Computed values

L10 NiFe, under uniaxial strain of -1.5% in the [100] direction by r2SCAN+SOC → density of states within about 0.2 eV of the Fermi level 0.609 states/eV per atom, largest spin moment on one atom 2.901 μB, largest orbital moment on one atom, in size 0.046 μB [observed: unstrained Fe0.5Ni0.5 (alloy, Fm-3m): ordered moment = 2.54 μB (single crystal, for Fe, 300 K, disordered, neutron scattering)]
alpha-cristobalite GeO2 (P4_12_12) by DFT-r2SCAN → volume 14.7 Å³ per atom [observed: GeO2 (P42/mnm): volume = 9.20 Å³/atom (diffraction)]